Simulation summary

As measured, CdSe (P63mc) has a = 4.3, c = 7.02 Å (hexagonal, single crystal) and a density of 5.74 g/cm³ (300 K). PBEsol gives wurtzite CdSe a unit-cell edge length a of 4.308 angstrom, a cell parameter along the c axis of 7.031 angstrom, a density of 5.625 g/cc, an avg. NN distance rNN of 2.636 angstrom, a d_min(Se–first shell) of 2.636 angstrom and a maximum distance from Se to its first-shell neighbors of 2.641 angstrom.

PBEsol predicts that Y2CoAgBi2 (R3m) has a unit-cell edge length a of 4.644 angstrom, a cell parameter along the c axis of 22.69 angstrom, a density of 8.962 g/cc, an avg. NN distance rNN of 2.740 angstrom, a d_min(Ag–first shell) of 2.898 angstrom and a maximum distance from Ag to its first-shell neighbors of 2.979 angstrom.

Experiment gives unstrained Cs2TiGe3O9 (P63/m) a = 7.191, c = 10.36 Å (diffraction). PBE predicts that Cs2TiGe3O9 (P63/m) (-1.5% biaxial strain in the (0001) plane) has a unit-cell edge length a of 7.208 angstrom, a cell parameter along the c axis of 10.63 angstrom, a density of 4.688 g/cc, an avg. NN distance rNN of 1.947 angstrom, a d_min(O–first shell) of 1.743 angstrom and a maximum distance from O to its first-shell neighbors of 1.817 angstrom.

rVV10 predicts that Pt2Si3C3Sn2 (No. 156) (-1.2% biaxial strain in the (11-20) plane) has a unit-cell edge length a of 3.242 angstrom, a cell parameter along the c axis of 16.61 angstrom, a density of 8.122 g/cc, an avg. NN distance rNN of 2.086 angstrom, a d_min(Sn–first shell) of 2.141 angstrom and a maximum distance from Sn to its first-shell neighbors of 2.236 angstrom.

PBE gives TaNbN2 (P-6m2) (+2% biaxial strain in the (11-20) plane) a unit-cell edge length a of 3.012 angstrom, a cell parameter along the c axis of 5.710 angstrom, a density of 11.36 g/cc, an avg. NN distance rNN of 2.228 angstrom, a d_min(N–first shell) of 2.225 angstrom and a maximum distance from N to its first-shell neighbors of 2.263 angstrom.

PBEsol gives ordered Ba0.5Sr0.5Ti0.5Zr0.5O3 (No. 216) a unit-cell edge length a of 8.089 angstrom, a density of 5.772 g/cc, an avg. NN distance rNN of 2.155 angstrom, a d_min(Sr–first shell) of 2.861 angstrom and a maximum distance from Sr to its first-shell neighbors of 2.861 angstrom.

Experiment gives unstrained InSe (P-6m2) a = 4.005, c = 16.64 Å (X-ray diffraction). Experiment gives unstrained InSe (phase not stated) a density of 5.55 g/cm³. PBE+D3(BJ) gives ε-InSe (-0.8% biaxial strain in the (0001) plane) a unit-cell edge length a of 4.006 angstrom, a cell parameter along the c axis of 16.72 angstrom, a density of 5.541 g/cc, an avg. NN distance rNN of 2.655 angstrom, a d_min(In–first shell) of 2.654 angstrom and a maximum distance from In to its first-shell neighbors of 2.791 angstrom.

Measurements on TlI (Pm-3m) find a = 4.21 Å (CsCl type) and a density of 7.45 g/cm³ (cubic, calculated from crystal structure). PBE predicts that CsCl-type TlI (Pm-3m) has a unit-cell edge length a of 4.278 angstrom, a density of 7.025 g/cc and an avg. NN distance rNN of 3.705 angstrom.